Calculated properties

Within HSE06, RhCu (Pm-3m) is found to have a volume of 13 Å³ per atom.

cubic Be₃ZnSe₄ (P4̄3m) (under 8 GPa) was studied in r²SCAN, where its volume equals 17 Å³ per atom.

Within MS0, cubic MgPd₂ (Fd3̄m) is found to have a volume of 17 Å³ per atom.

Within r²SCAN, Al2SiO5 (Cmcm) is found to have a volume of 9 Å³ per atom. In experiments on Al2SiO5 (P-1), the volume is 9.19 Å³/atom (diffraction).

hexagonal ZrAgCu (P6̄m2) was studied in MACE-MPA-0 (machine-learned potential), where its volume equals 17 Å³ per atom.

Within r²SCAN, trigonal RbKNaRhH₆ (P3m1) is found to have a volume of 17 Å³ per atom.

Within mBEEF, rutile tin dioxide (P4₂/mnm) ((110)-plane biaxial strain: -2%) is found to have a volume of 12 Å³ per atom. Measurements on unstrained SnO2 (P42/mnm) find a volume of 11.91 Å³/atom (diffraction).

KNa2P (Fm-3m) was studied in HSE12, where its volume equals 23 Å³ per atom.

rhombohedral LuIn₃C₆N₁₂ (R3) was studied in r2SCAN+SOC, where its volume equals 14 Å³ per atom.

stannite-type copper zinc germanium selenide was studied in LDA, where its volume equals 21 Å³ per atom. Measurements on Cu2ZnGeSe4 (I-42m) find a volume of 21.73 Å³/atom (diffraction).

Within PET-MAD-S 1.6 (machine-learned potential), tetragonal ZrTaSi (I4/mmm) is found to have a volume of 18 Å³ per atom.

rock-salt magnesium selenide (-1% strain applied along the [111] axis) was studied in PET-OMat-S (machine-learned potential), where its volume equals 21 Å³ per atom.

tetragonal Cu₃Ir (I4/mmm) was studied in HSEsol, where its volume equals 12 Å³ per atom.

wurtzite Si₀.₅Ge₀.₅ (P6₃mc) was studied in GFN1-xTB (tight binding), where its volume equals 23 Å³ per atom.

FrCsAt2 (P4/mmm) (-0.8% biaxial strain in the (001) plane) was studied in optB86b-vdW, where its volume equals 50 Å³ per atom.

Within GGA-PBEsol, orthorhombic Zn₂CdO₃ (Immm) is found to have a volume of 12 Å³ per atom.

Within rVV10, monoclinic Hf₂TiS₅Se (Cm) is found to have a volume of 22 Å³ per atom.

Within GGA-PBEsol, tetragonal RuIn₃ (P4₂/mnm) ((110)-plane biaxial strain: -1%) is found to have a volume of 22 Å³ per atom.

Within LAK, monoclinic PbCdSn₂S₄ (P2/m) is found to have a volume of 26 Å³ per atom.

trigonal PdNi₂InSb (P3m1) (under 10 GPa) was studied in HSE12, where its volume equals 15 Å³ per atom.

monoclinic SbScSeSTe (Cm) was studied in SevenNet-l3i5+D3(BJ) (machine-learned potential), where its volume equals 26 Å³ per atom.

MgMn3SeTe3 (C2) was studied in r²SCAN, where its volume equals 30 Å³ per atom.

Within r²SCAN, orthorhombic VRu (Cmmm) is found to have a volume of 13 Å³ per atom. Experiment gives VRu (Pm-3m) a volume of 13.50 Å³/atom (diffraction).

orthorhombic ordered Sn₀.₄Si₀.₅Ge₀.₁ (Imm2) was studied in GFN1-xTB (tight binding), where its volume equals 26 Å³ per atom.